DFT results

Q: What does HSE06 give for GaGeIn2La6 [F222]?
A: The volume is 30 Å^3/atom.

Q: What does WC give for AlIn4N5 [Cm]?
A: The calculated lowest direct bandgap is 0.237 eV.

Q: What does MACE-MPA-0 (machine-learned potential) give for CHfN4Zr4 [R3m] (+1% [1-100] uniaxial strain)?
A: The strain energy Es is 1.341 meV/atom and the axial stress under uniaxial loading (tensile positive) is 3.508 GPa.

Q: What does r2SCAN give for CoGaMnTi [F-43m] (ε_biax = -0.8% in the (001) plane) (remark: doubtful)?
A: The density of states N(E) averaged over approximately EF ± 0.2 eV is 0.855 states/eV per atom, the average Fermi velocity is 2.246 10⁵ m/s, the degree of spin polarisation around EF is -34.61 %, the largest on-site spin moment is 3.456 μB, the strain energy Es is 0.604 meV/atom and the average in-plane stress (tensile positive) is -0.619 GPa.

Q: What does PBEsol give for FePd7 [Fm-3m]?
A: The polycrystalline longitudinal elastic wave velocity vl is 5.033 km s⁻¹, the polycrystalline shear wave velocity is 2.448 km s⁻¹ and the Debye temperature derived from elastic moduli is 337.4 K.

Task: estimate the MGGAC result for Al4FeMn3 [P4/mmm] (-4.5% [001] uniaxial strain).
Answer: density of states N(E) averaged over approximately EF ± 0.2 eV 0.548 states/eV per atom, degree of spin polarisation around EF -37.52 % and largest on-site spin moment 3.193 μB

Task: estimate the r2SCAN result for GeSi2 [P6_222].
Answer: calculated electronic band gap 0.0 eV

Task: estimate the HSE06 result for Mo3Ru3Ga2 [R3m] (+3% biaxial strain in the (0001) plane).
Answer: density of states N(E) averaged over approximately EF ± 0.2 eV 0.142 states/eV per atom, strain energy Es 34.16 meV/atom and average in-plane stress (tensile positive) 12.25 GPa

Q: What does LDA give for CuNaSe [P6_3/mmc]?
A: The volume is 19 Å^3/atom.
As measured, CuNaSe (P4/nmm) has a volume of 19.11 Å³/atom (diffraction).

Task: estimate the PBEsol result for Cl3IO8Rb4 [Imm2] (uniaxial ε_[010] = +2%, ε⊥ = 0).
Answer: directionally averaged hole effective mass (harmonic mean) 1.745 m_e, strain energy Es 0.492 meV/atom and axial stress under uniaxial loading (tensile positive) 0.638 GPa

Task: estimate the PBEsol result for Zr8Cu2AsP [P4/m].
Answer: density of states N(E) averaged over approximately EF ± 0.4 eV 0.899 states/eV per atom

Q: What does r2SCAN give for F4Nb3O8Ta [Pmm2] (remark: doubtful)?
A: The directionally averaged hole effective mass (harmonic mean) is 1.417 m_e.

Q: What does r2SCAN+D3(BJ) give for S4TiW [P-6m2]?
A: The lowest zone-centre optic mode frequency (negative when imaginary) is 30.20 cm^-1.

Task: estimate the HSE06 result for AlGaMgSe3Te [P1].
Answer: calculated electronic band gap 3.0 eV

Task: estimate the HSE06 result for CuF4Pt [Immm] (uniaxial ε_[100] = +3%, ε⊥ = 0) (remark: doubtful: the k-mesh, or the interpolation on it, may be too coarse).
Answer: magnetization M 0.1 μ_B/atom

Task: estimate the PBEsol result for Fe3Pt2 [P-3m1] (in the unit cell of Fe3Ni2) (remark: doubtful).
Answer: MCA energy (positive for easy-axis anisotropy) -1.561 meV/atom

Q: What does r2SCAN give for bilayer strontium ruthenate [I4/mmm] (ε_biax = -2% in the (110) plane)?
A: The calculated electronic band gap is 0.0 eV.

Task: estimate the optB88-vdW result for Ga7P6Sb [R3m] (remark: doubtful: it includes the strain energy of another functional's geometry).
Answer: formation energy -0.3 eV/atom

Q: What does r2SCAN give for Al3As4In2P [Imm2]?
A: The electron effective mass m* is 0.12 m_e.

Q: What does r2SCAN+D3(BJ) give for Hf2TiTe6 [C2/m] (+2% biaxial strain in the (100) plane)?
A: The density of states N(E) averaged over approximately EF ± 0.2 eV is 0.255 states/eV per atom, the strain energy Es is 3.018 meV/atom and the average in-plane stress (tensile positive) is 0.778 GPa.

Q: What does PBEsol give for MnZrO3 [R3c] (-0.75% biaxial strain in the (0001) plane)?
A: The magnetization M is 0.0 μ_B/atom.

Q: What does r2SCAN+rVV10 give for Al4NP2Sb [P3m1]?
A: The density of states N(E) averaged over approximately EF ± 0.2 eV is 0.085 states/eV per atom.

Task: estimate the PET-OMAD-S (machine-learned potential) result for AlPt7 [Fm-3m].
Answer: volume 15 Å^3/atom

Q: What does PBEsol give for Ag3Cd [Pm-3m]?
A: The density of states N(E) averaged over approximately EF ± 0.2 eV is 0.266 states/eV per atom and the average Fermi velocity is 12.79 10⁵ m/s.

Q: What does r2SCAN+rVV10 give for nickel monoxide [I4/mmm] (parallel spin alignment) (remark: doubtful)?
A: The volume is 9 Å^3/atom.
In the lab, NiO (Fm-3m) shows a volume of 9.08 Å³/atom (diffraction).

Q: What does HSE06 give for silver orthoarsenate [R3c] (-0.5% [11-20] uniaxial strain) (remark: doubtful)?
A: The strain energy Es is 0.058 meV/atom and the axial stress under uniaxial loading (tensile positive) is -0.213 GPa.

Task: estimate the r2SCAN result for Ca2V3O8 [C2/m] (-1.5% biaxial strain in the (001) plane).
Answer: calculated electronic band gap 0.4 eV

Task: estimate the HSE06 result for sodium niobium oxide [Pm-3m] (P = 2 GPa).
Answer: lowest zone-centre optic mode frequency (negative when imaginary) -190.4 cm^-1

Task: estimate the PBEsol result for Cu2Sb-type MnAlGe [P4/nmm] (+1% uniaxial strain along [100]).
Answer: unit-cell edge length c 5.820 Å, ρ_calc 5.932 g/cm3, mean distance to the closest neighbouring atom 2.500 Å, shortest bond length from Ge to its first coordination sphere 2.491 Å, maximum distance from Ge to its first-shell neighbors 2.729 Å and average transverse strain -0.351 %
In the lab, unstrained MnAlGe (Cu2Sb type, P4/nmm) shows a = 3.914, c = 5.933 Å. In the lab, unstrained MnAlGe (tetragonal, P4/nmm) shows a density of 5.65 g/cm³.

Q: What does PET-MAD-S 1.6+D3(BJ) (machine-learned potential) give for H8N2ClF [F-43m] (at 5 GPa)?
A: The volume is 7 Å^3/atom.

Q: What does OFR2 give for LiAu2 [Fd-3m] (on the lattice of LiPt2)?
A: The density of states N(E) averaged over approximately EF ± 0.2 eV is 0.236 states/eV per atom.

Task: estimate the PBEsol result for LaAgO2 [P63/mmc] (on the lattice of GdAgO2).
Answer: mean distance to the closest neighbouring atom 2.062 Å and average La-site bond length (6 nearest neighbors) 2.327 Å